Computed values

Al2As3Ga2Sb (Amm2, no. 38) | DFT-r2SCAN | mean atomic volume 24.4 Å^3/atom
S3Sc2 (Pnma, no. 62) | SevenNet-l3i5 (machine-learned potential) | mean atomic volume 18.7 Å^3/atom
BaF6Sn (R-3m, no. 166) | DFT-HSE06 | mean atomic volume 15.4 Å^3/atom
Ca2O7P2 (C2/m, no. 12) | DFT-HSE06 | mean atomic volume 13.1 Å^3/atom; vs expt.: Ca2O7P2 (P41): volume = 12.27 Å³/atom (diffraction)
Cd2Se3Te3Zn4 (P3m1, no. 156) | DFT-r2SCAN | mean atomic volume 27.6 Å^3/atom
Al2Se4Te (I4/m, no. 87), +1% (001) biaxial strain | PET-MAD-S 1.6 (machine-learned potential) | mean atomic volume 27.4 Å^3/atom
TiCoGe (P-62m), -2.4% uniaxial strain along [11-20] | DFT-r2SCAN | mean atomic volume 13.4 Å^3/atom
Ag4Cl3Br (I-42m), +1.5% uniaxial strain along [001] | GFN1-xTB (tight binding) | mean atomic volume 28.7 Å^3/atom
Ag5FH4 (R-3m, no. 166) | r²SCAN+D3(BJ) | mean atomic volume 10.9 Å^3/atom
Sc2CH2 (P-3m1) | DFT (LDA) | mean atomic volume 10.2 Å^3/atom
AgAl3Ti2 (Cmmm, no. 65) | TM | mean atomic volume 15.9 Å^3/atom
GeP6Si5 (Cm, no. 8) | HSE06+D3(BJ) | mean atomic volume 19.4 Å^3/atom
As3Sc4Se (Cmmm, no. 65) | MS-B86bl | mean atomic volume 20.8 Å^3/atom
BBe2F2KO3 (R32, no. 155) | PET-MAD-S 1.6 (machine-learned potential) | mean atomic volume 11.6 Å^3/atom; vs expt.: volume = 11.78 Å³/atom (diffraction)
AgBeCuGeS4 (I-4, no. 82) | CAM-B3LYP+SOC | mean atomic volume 18.9 Å^3/atom
Fe2Ga (I4/mcm) | DFT-PBEsol | mean atomic volume 12.5 Å^3/atom
Ca3Ge2SnTe6 (P1, no. 1) | optB88-vdW | mean atomic volume 32.2 Å^3/atom
Si6Ti2W (C222, no. 21) | DFT-PBEsol | mean atomic volume 13.6 Å^3/atom
Ga4ScZr (F-43m, no. 216) | r²SCAN+SOC | mean atomic volume 17.1 Å^3/atom
HgKRbTe (F-43m, no. 216) | DFT-r2SCAN | mean atomic volume 38.0 Å^3/atom
Au2PtZn3 (P4/mmm, no. 123) | r²SCAN+SOC | mean atomic volume 15.1 Å^3/atom
rock-salt GeSe (Fm-3m) | optB88-vdW | mean atomic volume 23.5 Å^3/atom; vs expt.: GeSe (Pnma): volume = 22.57 Å³/atom (diffraction)
CaAlGeH (P3m1) | PBE0 | mean atomic volume 17.7 Å^3/atom
F6GaLiSn (P312, no. 149) | DFT-r2SCAN | mean atomic volume 13.1 Å^3/atom
Ag2CO3 (P21/m, no. 11), -1.5% (010) biaxial strain | DFT-r2SCAN | mean atomic volume 12.3 Å^3/atom; vs expt.: unstrained Ag2CO3 (P21/m): volume = 12.57 Å³/atom (diffraction)
AuMg3Pt2 (P4/mmm, no. 123), +1.5% (110) biaxial strain | r²SCAN-L | mean atomic volume 16.5 Å^3/atom
YNi4Ge (Cmmm) | DFT-r2SCAN | mean atomic volume 13.7 Å^3/atom
GeO4Zr (Cmmm, no. 65), +1.5% (001) biaxial strain | rigid-ion Morse (force field) | mean atomic volume 11.3 Å^3/atom; vs expt.: unstrained GeO4Zr (I41/a): volume = 10.41 Å³/atom (diffraction)
Al5Nb (Cm, no. 8) | SevenNet-l3i5 (machine-learned potential) | mean atomic volume 16.4 Å^3/atom
N (C2221), at 1 GPa | r²SCAN+D3(BJ) (remark: doubtful: two programs disagree under rVV10) | mean atomic volume 17.7 Å^3/atom
Br3ClGeTl2 (Immm, no. 71) | rev-vdW-DF2 | mean atomic volume 33.6 Å^3/atom
wolframite-type NbO4Sc (P2/c, no. 13) | DFT-PBEsol | mean atomic volume 11.5 Å^3/atom